Simulation summary

| crystal | symmetry | case | method | result | measured |
|---|---|---|---|---|---|
| rutile CrO2 | P4_2/mnm | Fe_Cr center, 12.5% Fe | GGA-PBEsol | density of states N(E) averaged over approximately EF ± 0.4 eV 0.477 states/eV per atom; spin polarisation in the vicinity of the Fermi level 32.64 %; net μ_spin per cell 14.96 Bohr magnetons; largest single-site spin moment (m_max) 2.018 Bohr magnetons | - |
| SnGe | Fmmm | under +3% of biaxial strain in the (001) plane | GGA-PBE | density of states N(E) averaged over approximately EF ± 0.4 eV 0.468 states/eV per atom | - |
| trigonal BeZnO2 | P3m1 | - | GGA-PBE | a 2.981 Å; cell parameter along the c axis 15.00 Å | - |
| 3R-MoS2 | - | - | r²SCAN | harmonic mean of the directional hole effective masses 0.653 m0 | MoS2 (2H, P63/mmc): hole mass 0.8 m_e (in the basal plane, 20 K, ARPES) |